- zircon-type lanthanum vanadate, Se substitutional on vanadium, 1 in 8: r2SCAN meta-GGA calculated widest gap near the Fermi level 3.496 eV, calculated gap between filled and empty levels 0.000 eV; vs measured: undoped LaVO4 (monoclinic monazite, P21/c): band gap = 3.4 eV (powder, 300 K, diffuse reflectance)
- scheelite-type scandium vanadate, Mn substitutional on vanadium, 1 in 4: RS-DDH calculated widest gap near the Fermi level 3.304 eV, calculated gap between filled and empty levels 3.304 eV, net spin moment of the cell 2 μB, largest spin moment on one atom 1.685 μB; vs measured: undoped ScVO4 (I41/amd): optical gap = 3.49 eV (77 K, lowest band of the luminescence excitation spectrum)
- Cd5MgSe2Te4 (space group P3m1, trigonal), neutral vacant Se site (site 2 of 2), 36-atom cell: DSH calculated widest gap near the Fermi level 1.924 eV, calculated gap between filled and empty levels 1.924 eV
- SnHfS2Se2 (space group P-3m1, trigonal), Bi substitutional on Sn, 1 in 4: BEEF-vdW calculated widest gap near the Fermi level 0.478 eV, calculated gap between filled and empty levels 0.000 eV
- strontium nitride hydride (space group R-3m, rhombohedral), neutral vacant Sr site, 28-atom cell: r2SCAN meta-GGA calculated widest gap near the Fermi level 1.615 eV, calculated gap between filled and empty levels 0.555 eV
- trigonal silver fulminate (AgNCO), Se substitutional on O, 1 in 6: HSE06 hybrid DFT calculated widest gap near the Fermi level 3.162 eV, calculated gap between filled and empty levels 3.162 eV
- HfAg2Cs2Se4 (space group C222, orthorhombic), Nb substitutional on Hf, 1 in 4: N12-SX calculated widest gap near the Fermi level 1.503 eV, calculated gap between filled and empty levels 1.067 eV, net spin moment of the cell 1 μB, largest spin moment on one atom 0.689 μB
- InK2CsCl6 (space group R3, rhombohedral): DD-r2SCANH calculated widest gap near the Fermi level 7.639 eV, calculated gap between filled and empty levels 7.639 eV
- Na2SrSnCl6 (space group R3), neutral Cl vacancy (site 1 of 2), 30-atom cell: HISS calculated widest gap near the Fermi level 2.583 eV, calculated gap between filled and empty levels 1.756 eV, net spin moment of the cell 1 μB, largest spin moment on one atom 0.325 μB
- KH2N (space group P21212), neutral N interstitial, 32-atom cell: DFT-LDA (remark: doubtful) calculated widest gap near the Fermi level 0.989 eV
- ScSi2NbO8 (space group I-4, tetragonal), Ga substitutional on Si (site 2 of 2), 1 in 4: HSE06 hybrid DFT calculated widest gap near the Fermi level 3.717 eV, calculated gap between filled and empty levels 0.303 eV, net spin moment of the cell 1 μB, largest spin moment on one atom 0.253 μB
- Ga5InP3As3 (space group Pmm2, orthorhombic): DD-r2SCANH calculated widest gap near the Fermi level 1.796 eV, calculated gap between filled and empty levels 1.796 eV